Computed values

| Crystal | Space group | System | Functional | Remark | Result | experiment |
|---|---|---|---|---|---|---|
| Cd3MgSeTe3 | Pm, #6 | - | r2SCAN | - | ΔEf -0.73 eV atom⁻¹ | - |
| Cd2RuTa3 | P4/mmm, #123 | - | PET-OMat-S (machine-learned potential) | - | second-order elastic constant C44 87.68 GPa; Poisson's ratio from the Hill-averaged bulk and shear moduli 0.329; longitudinal sound speed in the polycrystalline material 4.018 km/s; transverse wave speed cT in a polycrystalline solid 2.026 km/s; Debye characteristic temperature from elastic data 257.3 K | - |
| ordered In0.2Al0.8N | Imm2, #44 | - | r2SCAN | - | maximum first-shell Al–neighbour separation r_max 1.921 angstrom | - |
| LuOPZn | R-3m, #166 | - | PBEsol | - | bulk modulus B 114 GPa | - |
| Br2Cl2Cs2Pt | Pmm2, #25 | -3% (001) biaxial strain | PET-OMAD-S (machine-learned potential) | - | lowest zone-center optical phonon frequency (negative if imaginary) 50.27 1/cm | - |
| Br2I4Rb2Th | C2/m, #12 | - | DD-r²SCANH+SOC | - | calculated VBM–CBM gap 5.32 eV | - |
| ordered CdS0.2Se0.8 | R3m, #160 | - | PBEsol | - | lowest zone-center optical phonon frequency (negative if imaginary) 24.32 1/cm | - |
| Hf3S3Se2Te | R3, #146 | - | rVV10 | - | lowest zone-center optical phonon frequency (negative if imaginary) 53.70 1/cm | - |
| Ag2SiTe4Zn | I-4, #82 | - | PBEsol | doubtful | εs 13.5 | - |
| V2MoCr | F-43m | +3% biaxial strain in the (001) plane | PET-OMat-S (machine-learned potential) | - | strain energy per atom 24.76 meV atom⁻¹; average in-plane stress (tensile positive) 9.678 GPa | - |
| HfPt3Sc2 | Immm, #71 | - | r2SCAN | without LO-TO splitting | highest phonon wavenumber at q = 0 (without LO–TO splitting) 225 1/cm | - |
| LaMnSbO6 | P312 | -3% biaxial strain in the (10-10) plane | r2SCAN | without LO-TO splitting | highest phonon wavenumber at q = 0 (without LO–TO splitting) 717 1/cm | - |
| KO2Tl | R-3m, #166 | - | optB88-vdW | without LO-TO splitting | highest phonon wavenumber at q = 0 (without LO–TO splitting) 418 1/cm | - |
| Ge-III | - | [110]–[001] shear strain: +2.25% | PET-OMat-S (machine-learned potential) | - | strain energy per atom 1.381 meV atom⁻¹; stress in shear 0.916 GPa | - |
| Al7MgSr2 | P-4m2, #115 | with the lattice vectors of MgLa2Al7 | r2SCAN | doubtful | density of states N(E) averaged over approximately EF ± 0.2 eV 0.226 states/eV per atom | - |
| CMgN2 | R-3m, #166 | +2% (11-20) biaxial strain | PBEsol | - | volume per atom 11.1 A^3/atom | - |
| BeGeN2 | I-42d, #122 | - | PBEsol | - | calculated direct gap Eg,dir 3.167 eV | BeGeN2 (Pmc21): band gap = 4.9 eV (powder, diffuse reflectance) |
| C2TiV | R3m, #160 | - | HSE06 | - | density of states N(E) averaged over approximately EF ± 0.2 eV 0.439 states/eV per atom; average electron speed at the Fermi level 3.344 10⁵ m/s | - |
| NbMo | Pm-3m | - | PBEsol | - | ΔEf -0.13 eV atom⁻¹ | - |
| γ-GeTe | - | ε_biax = +3% in the (001) plane, all other strains zero | r²SCAN+rVV10 | - | lowest zone-center optical phonon frequency (negative if imaginary) 18.06 1/cm | - |
| AgPd2Sn | P4/mmm, #123 | - | r2SCAN | - | volume per atom 16.9 A^3/atom | - |
| Mg2HgZnTeSe3 | Pmm2 | - | LDA | - | longitudinal sound speed in the polycrystalline material 3.763 km/s; transverse wave speed cT in a polycrystalline solid 1.784 km/s; Debye characteristic temperature from elastic data 200.6 K | - |
| Ca2ScSe3 | Immm, #71 | - | r2SCAN | - | ΔEf -2.10 eV atom⁻¹ | - |
| AsCa2Sn3 | Cm, #8 | - | HSE06 | - | calculated VBM–CBM gap 0.00 eV | - |
| La2OPt2Y2 | I4/mmm, #139 | - | HSE06 | - | calculated VBM–CBM gap 0.00 eV | - |
| Ga2O3 | Pnnm, #58 | - | PBEsol | - | Debye characteristic temperature from elastic data 313.9 K | Ga2O3 (C2/m): Debye temperature = 562 K (single crystal, from elastic constants measured by resonant ultrasound spectroscopy) |
| CdS | P6_3mc, #186 | - | r2SCAN | - | lowest zone-center optical phonon frequency (negative if imaginary) 10.62 1/cm | - |
| CrO | P4_2/mmc, #131 | - | HSE06 | not the ground state; doubtful; without LO-TO splitting | highest phonon wavenumber at q = 0 (without LO–TO splitting) 662 1/cm | - |
| Ag2NiS4Sn | Fmm2, #42 | - | r2SCAN | - | density of states N(E) averaged over approximately EF ± 0.4 eV 0.218 states/eV per atom; highest phonon frequency at q = 0 for the cell used in the calculation 330.5 1/cm; maximum site-projected spin moment 1.369 Bohr magnetons | - |
| GeMgN2O8 | C2/m, #12 | - | PBEsol | - | ΔEf -0.77 eV atom⁻¹ | - |
| GaIrV | I4mm, #107 | - | MACE-MPA-0 (machine-learned potential) | - | bulk modulus B 181 GPa | - |
| ClN3Pb | P2_1/m, #11 | - | SevenNet-l3i5 (machine-learned potential) | doubtful: it relaxed to a cell whose proportions differ from the given one's by over 8% | volume per atom 18.4 A^3/atom | - |